compound; space group; system; theory; remark; result; experiment
InAl2P2Sb; I-4m2, No. 119; -; HSE06 hybrid DFT; -; calculated band gap 1.65 eV; -
TiW3B4; Pmm2; -; LAK; -; calculated band gap 0.00 eV; -
SrFe2F6; P-31m, No. 162; -; PET-OMat-S (machine-learned potential); doubtful: it relaxed to a cell whose proportions differ from the given one's by over 8%; lowest optical phonon at the zone centre (negative if imaginary) 99.55 cm⁻¹; -
sodium manganese trichloride; R-3, No. 148; -; WC; -; largest spin moment on one atom 4.373 μB; -
Mo3Ru4Al; Cmmm; -; DFT (PBEsol); -; resistivity at 300 K 22.0 μΩ cm; -
Nb7Au; P4/mmm; -; optPBE-vdW; -; bulk modulus 174 GPa; -
PbZnSSe; P63mc, No. 186; -; r2SCAN meta-GGA; -; formation energy -0.63 eV/atom; -
ordered Ba0.25Sr0.75Cl2; Pm-3m, No. 221; -; r2SCAN meta-GGA; -; "mean lattice thermal conductivity at 300 K 1.940 W/(m K); mean lattice thermal conductivity at 300 K with a single isotope of each element 1.951 W/(m K)"; -
InGeGaTe3; I4mm, No. 107; +2% biaxial strain in (100), no Poisson relaxation; r2SCAN meta-GGA; doubtful: the average over energy may be far from the value at the Fermi level itself, and can even change the other way; density of states within about 0.2 eV of the Fermi level 0.350 states/eV per atom; -
SrMoF6; R-3, No. 148; -; DFT (PBEsol); -; "elastic constant C13 39.55 GPa; elastic constant C33 51.14 GPa; elastic constant C44 41.69 GPa; largest spin moment on one atom 1.234 μB; Poisson's ratio (Hill average) 0.317; longitudinal speed of sound in a polycrystal 4.696 km/s"; -
β-Si3N4; P63/m; -2% uniaxial strain along [0001]; PET-OMat-S (machine-learned potential); -; "mean lattice thermal conductivity at 300 K 155.8 W/(m K); lattice thermal conductivity across the c axis at 300 K 107.1 W/(m K); lattice thermal conductivity along the c axis at 300 K 253.3 W/(m K); mean lattice thermal conductivity at 300 K with a single isotope of each element 162.8 W/(m K)"; "unstrained Si3N4 (P63/m): thermal conductivity = 20 W/(m K) (ceramic, 300 to 1260 K, hot-pressed, mean over range), thermal conductivity = 69 W/(m K) (in the basal plane, 300 K); unstrained Si3N4 (β, P63/m): thermal conductivity = 180 W/(m K) (single crystal, along c, single grain within a sintered ceramic, thermoreflectance microscopy)"
D019 WCo3; P63/mmc; -3% uniaxial strain along [0001]; DFT-LDA; -; magnetic moment 0.00 μB/atom; -
TiTaAl2; Cmmm; -; SevenNet-0 (machine-learned potential); -; volume 16.5 Å³/atom; -
BaAgAu2Zn; I-4m2, No. 119; -; HSE12s+SOC; -; density of states within about 0.2 eV of the Fermi level 0.393 states/eV per atom; -
ordered Sc0.625In0.375N; Pmmm, No. 47; -; GW (G0W0 from HSE06); -; calculated smallest direct gap 1.925 eV; -
magnesium silicide; P4/nmm, No. 129; -; MACE-MPA-0 (machine-learned potential); -; formation energy -0.02 eV/atom; Mg2Si (Fm-3m): formation enthalpy = -67 kJ/mol
MgLaCuP2; P3m1, No. 156; -; PET-OMAD-S (machine-learned potential); -; bulk modulus 77 GPa; -
HfTaNi4Si4; Cmmm, No. 65; -; r2SCAN meta-GGA; -; volume 13.0 Å³/atom; -
Na3MnH6; R-3, No. 148; (11-20) biaxial strain, ε = -2.4%; HSE06 hybrid DFT; -; magnetic moment 0.20 μB/atom; -
BaSrCdMoO6; F-43m, No. 216; -; r2SCAN meta-GGA; doubtful; hole mass (harmonic mean over directions) 0.668 m_e; -
PtLi2Cu4; I4/mmm, No. 139; -; r2SCAN meta-GGA; -; "density 8.116 g/cm³; mean distance to the nearest neighbour 2.478 Å; lattice constant a 4.957 Å; lattice constant c 7.714 Å; mean distance from the Li site to its 10 nearest neighbours 2.580 Å"; -
HfFeIrTl; F-43m, No. 216; -; DFT (PBEsol); -; formation energy -0.11 eV/atom; -
ordered Cd0.25Hg0.75O; Pm, No. 6; -; r2SCAN+D3(BJ); -; bulk modulus 65 GPa; -
MgGa2GeN4; I-42m, No. 121; using the MgGa2SnN4 cell parameters; r2SCAN meta-GGA; -; "mean distance to the nearest neighbour 1.966 Å; mean distance from the Ge site to its 4 nearest neighbours 1.916 Å"; -
Cs2TlCl3; Immm, No. 71; +1.5% biaxial strain in (001), no Poisson relaxation; r2SCAN meta-GGA; -; lowest optical phonon at the zone centre (negative if imaginary) -53.78 cm⁻¹; -
CuScCl4; I-4, No. 82; -; vdW-DF-cx; -; lowest optical phonon at the zone centre (negative if imaginary) 59.03 cm⁻¹; -
LaScPt2Zn; I-4m2, No. 119; (001) biaxial strain, ε = -3%; HSEsol; without LO-TO splitting; highest zone-center phonon 268 cm-1; -
CuMgZnAlTe4; I-4, No. 82; -; DFT (PBEsol); -; formation energy -0.44 eV/atom; -
Sm2ZnAl; P4/mmm, No. 123; -; PET-OMat-S (machine-learned potential); -; formation energy -0.37 eV/atom; -
BaCaAuAs; F-43m, No. 216; -; DFT (PBEsol); -; bulk modulus 48 GPa; -
KPdO6Br; P312, No. 149; -; SevenNet-0 (machine-learned potential); -; volume 15.7 Å³/atom; -
3R-molybdenum diselenide; -; [1-100] axis strained by +1.5%, remaining dimensions unchanged; HSE06+D3; -; "mean distance to the nearest neighbour 2.508 Å; shortest distance from Mo to its first shell of neighbours 2.507 Å; longest distance from Mo to its first shell of neighbours 2.518 Å"; -